formula	symmetry	system	method	remark	result	observed
SrTiO3	R3m	-	SevenNet-l3i5 (machine-learned potential)	-	volume per atom 12.4 A^3/atom	SrTiO3 (Pm-3m): volume = 11.91 Å³/atom (diffraction)
cubic Sn$_3$PbSe$_4$	Pm$\bar{3}$m, No. 221	-	PET-MAD-S 1.6 (machine-learned potential)	-	volume per atom 28.0 A^3/atom	-
CoNi2Si6	I4/mmm	(100) surface, 7.6 Å film	LDA	-	electronic density of states near the Fermi level (within about 0.2 eV) 0.271 states/eV per atom	-
monoclinic Na$_4$MnNiCl$_8$	P2/m, No. 10	-	HSE06	-	calculated band-gap energy 3.15 eV	-
(1 0 0)-oriented orthorhombic ordered In$_{0.5}$Ga$_{0.5}$Sb surface	Pmn2$_1$, No. 31	film 4.5 angstroms in thickness	r2SCAN	-	ionization potential 5.05 eV	-
trigonal TiSiC$_2$	P3m1, No. 156	nitrogen substituting for carbon (N$_{C}$) (site 6 of 6), substituted fraction x = 1/24	LDA	doubtful: it includes the strain energy of another functional's geometry	substitution energy -3.14 eV	-
rhombohedral tetratantalum hafnium pentacarbide (HfTa$_4$C$_5$)	R$\bar{3}$m, No. 166	oxygen substituting for carbon (O$_{C}$) (site 1 of 3), substituted fraction x = 1/20	PBE	-	electronic density of states near the Fermi level (within about 0.4 eV) 0.280 states/eV per atom	-
HfVO4	P21	(100) surface, 4.8 Å film	PBEsol+U	-	net spin moment 0.17 μB per atom	-
(10$\bar{1}$0)-oriented Zr$_2$InC MAX phase surface	-	film 14.4 angstroms in thickness	r2SCAN	-	calculated band-gap energy 0.00 eV	-
Ta2MoCN2	Pm	-	r2SCAN	-	volume per atom 11.4 A^3/atom	-
alpha-quartz GeO2	P3121	-	PBEsol	-	a-axis length 4.988 Å; c 5.693 Å; density 4.249 g cm⁻³; average nearest-neighbor distance 1.754 Å; separation of the closest pair of atoms 1.754 Å	a = 4.989, c = 5.653 Å (single crystal, 295 K, single-crystal X-ray diffraction), density = 4.228 g/cm³ (α-quartz type, 298 K)
(10$\bar{1}$0)-oriented 4H-silicon carbide surface	-	H-capped slab of thickness 5.3 Å	HSE06@PBE	-	conduction band minimum below the vacuum level 1.52 eV	-